DFT results

According to r²SCAN, Rh4Ga3Si (No. 146) has a root-mean-square Fermi speed ⟨v_F²⟩^(1/2) of 3.85 10⁵ m/s, an ωp (E ∥ a) of 3.81 eV, an unscreened plasma frequency along b of 3.81 eV and an unscreened plasma frequency along c of 3.85 eV.
At the PBEsol level, Ti3AlB4 (No. 187) shows a mass per unit volume of 4.21 g/cm3, an energy above the convex hull of competing phases of 10 meV/atom and a D(EF) of 0.30 per eV per atom.
According to G0W0@r2SCAN, with the vacuum from r2SCAN, a (0001)-oriented surface of palmierite-type Ba3Nb2O8 (atoms: as cut) has an E_vac − E_VBM at the G0W0 level of 5.17 eV and an EA (G0W0) of -1.55 eV.
According to HSE06, Cd2ZnSe3 (No. 44) has a calculated Eg^dir of 1.67 eV. When Cd2ZnSe3 (alloy, P63mc) is measured, the band gap is 1.99 eV (295 K, photoluminescence).
According to RPBE, a (111)-oriented surface of L12 trinickel silicide (remark: on (111), next to Ni) has a RPBE activation energy for H2O dissociation from the gas phase of 0.75 eV, a RPBE transition-state energy for H2O dissociation of 0.747 eV and a DFT-RPBE energy of side-by-side H2O dissociation products of 0.18 eV.
According to HSE06, Sr2Ca(BO3)2 (C2/m) has a total magnetic moment per atom of 0.0 Bohr magnetons per atom.
At the r²SCAN level, a (001)-oriented surface of TaMoB2 (No. 38) shows a surface energy σ of 3.1 J/m^2.
At the the study of adsorption in BEEF-vdW (on RPBE's structures) level, a (0001)-oriented surface of niobium indium carbide MAX phase shows a BEEF-vdW ensemble uncertainty in the H adsorption energy of 0.08 eV, a BEEF-vdW ensemble spread in ΔE_ads(OH) of 0.30 eV and a BEEF-vdW ensemble spread of the difference between the H* and OH* binding energies of 0.24 eV.